Calculated properties

Pb2SSe (C2/m) (-2% biaxial strain in the (001) plane) was studied in PBEsol, where its volume equals 26.4 Å3/atom. CdHgZn2Se4 (P-42m) was studied in Stillinger-Weber (force field), where its volume equals 25.2 Å3/atom. Within r2SCAN, TiNbSi (I4mm) is found to have a volume of 15.9 Å3/atom. Within PET-OMat-S (machine-learned potential), beta-Mg2Si is found to have a volume of 21.5 Å3/atom. When it is measured, the volume is 21.34 Å³/atom (diffraction). Within HSE06, CsK2Tl2H5 (C2/m) is found to have a volume of 24.0 Å3/atom. Zn6S5Te (Cm) was studied in r2SCAN, where its volume equals 21.0 Å3/atom. Within HSE06, CsCl-type CoSi (-0.5% [001] uniaxial strain) is found to have a volume of 10.5 Å3/atom. Within HISS, HfAu2Zn (Fm-3m) is found to have a volume of 17.5 Å3/atom.